Computed values

When ScGa5N6 (space group R3) is calculated with DFT-r2SCAN (remark: without LO-TO splitting), the maximum zone-center phonon frequency (no LO-TO splitting) is 694 cm^-1.
When monoclinic NiP2 (+0.8% biaxial strain parallel to (100)) is calculated with MACE-MPA-0+D3(BJ) (machine-learned potential) (remark: without LO-TO splitting), the maximum zone-center phonon frequency (no LO-TO splitting) is 382 cm^-1.
When MoWSTe3 (space group P3m1) (ε_[1-100] = -1%, uniaxial) is calculated with rVV10 (remark: without LO-TO splitting), the maximum zone-center phonon frequency (no LO-TO splitting) is 362 cm^-1.
When Ga2AgAu (space group Fm-3m) is calculated with DFT-PBE (remark: without LO-TO splitting), the maximum zone-center phonon frequency (no LO-TO splitting) is 106 cm^-1.
When Ga4TeSeS2 (space group P3m1) (-2% biaxial strain in the (0001) plane) is calculated with PBE+D3(BJ) (remark: without LO-TO splitting), the maximum zone-center phonon frequency (no LO-TO splitting) is 342 cm^-1.
When Cs2AgYCl6 (space group Fm-3m) is calculated with DFT-PBEsol (remark: without LO-TO splitting), the maximum zone-center phonon frequency (no LO-TO splitting) is 296 cm^-1.
When NiPtCoFe (space group Pmmm) is calculated with EAM (force field) (remark: without LO-TO splitting), the maximum zone-center phonon frequency (no LO-TO splitting) is 278 cm^-1.
We ran DFT-PBE on Ge3C (space group P3m1) (remark: without LO-TO splitting) and found that its maximum zone-center phonon frequency (no LO-TO splitting) is 631 cm^-1.
We ran DFT-r2SCAN on Al4PAs2Sb (space group R3m) (ε_[0001] = -0.5%, uniaxial) (remark: without LO-TO splitting) and found that its maximum zone-center phonon frequency (no LO-TO splitting) is 435 cm^-1.
When ZnCdMgO3 (space group P3m1) (+0.5% biaxial strain parallel to (0001)) is calculated with DFT-r2SCAN (remark: without LO-TO splitting), the maximum zone-center phonon frequency (no LO-TO splitting) is 628 cm^-1.
We ran PET-OMAD-S (machine-learned potential) on Cu3Rh (space group Cmmm) (remark: without LO-TO splitting) and found that its maximum zone-center phonon frequency (no LO-TO splitting) is 274 cm^-1.
We ran DFT-PBEsol on InP (remark: without LO-TO splitting) and found that its maximum zone-center phonon frequency (no LO-TO splitting) is 296 cm^-1. Measurements on it find a highest zone-centre phonon of 306.9 cm⁻¹ (zinc blende (B3), confocal micro-Raman).
When NbInLu4O10 (space group Cc) is calculated with SevenNet-0+D3(BJ) (machine-learned potential) (remark: without LO-TO splitting), the maximum zone-center phonon frequency (no LO-TO splitting) is 860 cm^-1.
We ran DFT-PBEsol on Pb2KPCl2 (space group P-6m2) (under 8 GPa pressure) (remark: without LO-TO splitting) and found that its maximum zone-center phonon frequency (no LO-TO splitting) is 283 cm^-1.
When Sn3N4 (space group P31c) is calculated with DFT-r2SCAN (remark: without LO-TO splitting), the maximum zone-center phonon frequency (no LO-TO splitting) is 772 cm^-1.
We ran SevenNet-0 (machine-learned potential) on AlIn2AsSb2 (space group Imm2) (-1.5% biaxial strain parallel to (001)) (remark: without LO-TO splitting) and found that its maximum zone-center phonon frequency (no LO-TO splitting) is 302 cm^-1.
When cubic perovskite CaRbBr3 is calculated with PBE+D3(BJ) (remark: without LO-TO splitting), the maximum zone-center phonon frequency (no LO-TO splitting) is 214 cm^-1.
When NaSi2 (space group P4132) is calculated with PET-OMat-S (machine-learned potential) (remark: without LO-TO splitting), the maximum zone-center phonon frequency (no LO-TO splitting) is 436 cm^-1.
We ran MACE-MPA-0 (machine-learned potential) on C15 Pd2Ca (under 4 GPa pressure) (remark: without LO-TO splitting) and found that its maximum zone-center phonon frequency (no LO-TO splitting) is 243 cm^-1.
We ran SevenNet-0+D3(BJ) (machine-learned potential) on Hf2ZrBa3O9 (space group P-3m1) (remark: without LO-TO splitting) and found that its maximum zone-center phonon frequency (no LO-TO splitting) is 778 cm^-1.
When YScLa2O6 (space group P4/mmm) is calculated with MACE-MPA-0 (machine-learned potential) (remark: without LO-TO splitting), the maximum zone-center phonon frequency (no LO-TO splitting) is 754 cm^-1.
When YNaSe2 (space group R-3m) is calculated with MACE-MPA-0 (machine-learned potential) (remark: without LO-TO splitting), the maximum zone-center phonon frequency (no LO-TO splitting) is 213 cm^-1.
We ran PET-MAD-S 1.6 (machine-learned potential) on PbSb2P2I2 (space group R3m) (remark: without LO-TO splitting) and found that its maximum zone-center phonon frequency (no LO-TO splitting) is 285 cm^-1.
We ran DFT-r2SCAN on CsCl-type AlRu (remark: without LO-TO splitting) and found that its maximum zone-center phonon frequency (no LO-TO splitting) is 324 cm^-1.
We ran r2SCAN+D3(BJ) on AlGaInSb3 (space group P3m1) (remark: without LO-TO splitting) and found that its maximum zone-center phonon frequency (no LO-TO splitting) is 322 cm^-1.
When zinc-blende InSb (space group F-43m) is calculated with PBE+SOC (remark: without LO-TO splitting), the maximum zone-center phonon frequency (no LO-TO splitting) is 164 cm^-1. When it is measured, the highest zone-centre phonon is 184.8 cm⁻¹.
We ran PET-MAD-S 1.6 (machine-learned potential) on HfZr3Si8 (space group C222) (remark: without LO-TO splitting) and found that its maximum zone-center phonon frequency (no LO-TO splitting) is 353 cm^-1.
We ran MACE-MPA-0 (machine-learned potential) on CsNO (space group Amm2) (remark: doubtful: it relaxed to a cell whose proportions differ from the given one's by over 8%; without LO-TO splitting) and found that its maximum zone-center phonon frequency (no LO-TO splitting) is 1337 cm^-1.
When 1T-HfSe2 (space group P-3m1) (ε_biax = +1% in the (0001) plane, all other strains zero) is calculated with PET-OMat-S+D3(BJ) (machine-learned potential) (remark: without LO-TO splitting), the maximum zone-center phonon frequency (no LO-TO splitting) is 216 cm^-1.
When GaInP2 (space group P3m1) (+1.6% biaxial strain parallel to (0001)) is calculated with GFN1-xTB (tight binding) (remark: without LO-TO splitting), the maximum zone-center phonon frequency (no LO-TO splitting) is 333 cm^-1. As measured, unstrained GaInP2 (alloy, F-43m) has a highest zone-centre phonon of 372 cm⁻¹ (infrared transmission).
We ran DFT-PBEsol on HfPtSi (space group F-43m) (on the lattice of HfNiSi) (remark: without LO-TO splitting) and found that its maximum zone-center phonon frequency (no LO-TO splitting) is 352 cm^-1.
When Y2ScAlN4 (space group R-3m) is calculated with MACE-MPA-0 (machine-learned potential) (remark: without LO-TO splitting), the maximum zone-center phonon frequency (no LO-TO splitting) is 620 cm^-1.